DFT results

With r2SCAN, we obtain for CoRh(10-11) (space group R-3m, #166) (6.7 Å film) (remark: doubtful: it includes the strain energy of another functional's geometry) a surface energy of 2.26 J/m2.

With PBE, we obtain for B2CNi2Y (space group I4/mmm, #139) a lattice constant a of 3.544 Å, a lattice constant c of 10.41 Å, a density of 6.094 g/cm³, a mean distance to the nearest neighbour of 1.862 Å and a shortest distance between two atoms of 1.495 Å. In experiments on B2CNi2Y (I4/mmm), a = 3.52 Å (approximate).

Calculations on Hf3Zr2TiC3N3 (space group P31m) with SCAN yield a density of states within about 0.4 eV of the Fermi level of 0.300 states/eV per atom.

With PBE, we obtain for the (100) surface of θ-Al2O3 (space group C2/m) (5.8 Å film) an ionization potential of 6.98 eV.

With PBE, we obtain for Cu3S3SeTa (space group R3m, #160) a bulk modulus of 38 GPa.

With HSE06, we obtain for BrCl2Na3(11-20) (space group P-6m2, #187) (6.0 Å film) an electron affinity of 1.95 eV.

Calculations on an In-for-Mo substitution in MoNbSe4 (space group P-6m2, #187) (1 in 4) with r²SCAN+D3(BJ) yield a density of states within about 0.4 eV of the Fermi level of 0.646 states/eV per atom.

With PBEsol, we obtain for CuAl2-type FeSn2(101) (8.1 Å film) (remark: not the ground state) a magnetic moment of 0.59 μB/atom.

Calculations on the (0001) surface of Zr3N2 (space group R-3c) (10.5 Å film) with LDA yield a density of states within about 0.2 eV of the Fermi level of 0.765 states/eV per atom.

With optB86b-vdW, we obtain for B27 BFe a magnetic moment of 0.57 μB/atom. In experiments on it, the saturation moment per atom is 0.55 μB (beta-BFe type, 4 K, magnetometry).

Calculations on a neutral As vacancy (site 1 of 2) in ordered AlAs0.5P0.25Sb0.25 (space group Pm, #6) (32-atom cell, from the pure elements) with PBE yield a formation energy of 3.65 eV.

Calculations on CdTe with HSE06 yield a calculated band gap of 1.41 eV. In the lab, it shows a band gap of 1.44 eV (cubic, direct).

With LDA, we obtain for C49 Ge2Hf(001) (7.4 Å film) a density of states within about 0.2 eV of the Fermi level of 0.349 states/eV per atom.

With PBE, we obtain for IrO4Rh (space group Cmmm, #65) a density of states within about 0.4 eV of the Fermi level of 0.518 states/eV per atom, a shear modulus (Hill average) of 99.82 GPa, a Young's modulus (Hill average) of 264.2 GPa, a highest zone-centre vibration of the computed cell of 718.4 cm⁻¹, a Drude plasma energy (mean over directions) of 3.309 eV and a resistivity times mean free path, ρλ (mean over directions) of 13.47 10⁻¹⁶ Ω m².

With r2SCAN, we obtain for SnGe3Se4 (space group Pm-3m) a calculated band gap of 0.00 eV.

Calculations on a two-dimensional structure of HfS6Sn2 (space group C2/m, #12) (2 layers) with PBE yield an ionization potential of 6.82 eV.